r2SCAN meta-GGA run on BaCa2PSb (P4mm) finished: formation energy = -1.2 eV atom⁻¹
HSE06 hybrid DFT run on MgZnSeTe (Cc) (remark: doubtful: it includes the strain energy of another functional's geometry) finished: enthalpy of mixing ΔH_mix from the I-42d end members Zn2SeTe and Mg2SeTe = 8.074 meV atom⁻¹
HSE06 hybrid DFT run on YSeO (Cmce) finished: shear sound speed (polycrystalline) = 2.944 km/s, Debye characteristic temperature from elastic data = 373.8 K
rVV10 run on LiTcF6 (Fm-3m) finished: DOS near EF (about ±0.2 eV) = 1.667 states/eV per atom
PET-OMat-S (machine-learned potential) run on CoAs2 (P21/c), -0.5% uniaxial strain along [010] finished: isotropic average of the lattice thermal conductivity tensor at room temperature = 19.58 W/m·K, directionally averaged lattice thermal conductivity at room temperature without isotope scattering = 19.58 W/m·K [measured: unstrained CoAs2 (P21/c): thermal conductivity 11.7 W/(m K) (polycrystal, 300 K, total thermal conductivity)]
DFT (PBEsol) run on CsLiSO4 (F-43m) (remark: doubtful) finished: directional harmonic mean hole mass ⟨1/mh*⟩⁻¹ = 2.788 m_0
r2SCAN meta-GGA run on full-Heusler HfNi2Sn finished: D_calc = 11.40 g/cc, avg. NN distance rNN = 2.696 Å, cell parameter a = 6.227 Å, avg. NN distance at the Hf site (8 neighbors) = 2.696 Å [measured: density 11.35 g/cm³ (AlCu2Mn type, powder, X-ray density), a = 6.24 Å (diffraction)]
PBEsol+D4 run on spinel CdAl2O4 (Fd-3m) finished: mean atomic volume = 10 Å³/atom
PET-OMat-S (machine-learned potential) run on Cr2FeAl (Pmmm), +2.4% biaxial strain in the (001) plane (remark: without LO-TO splitting) finished: highest optical phonon frequency at Γ = 411 cm-1
DFT (PBEsol) run on PdInSb (Fmmm) finished: formation energy = -0.3 eV atom⁻¹
HSE06 hybrid DFT run on chalcopyrite CdSnP2 (I-42d), +4.5% shear strain between [001] and [100] finished: avg. NN distance rNN = 2.526 Å, shortest bond length from Cd to its first coordination sphere = 2.571 Å, longest Cd–neighbour distance in the first coordination sphere = 2.593 Å
r2SCAN meta-GGA run on Li2Ta2SeS3 (P3m1), -1.5% uniaxial strain along [1-100] finished: mean atomic volume = 16 Å³/atom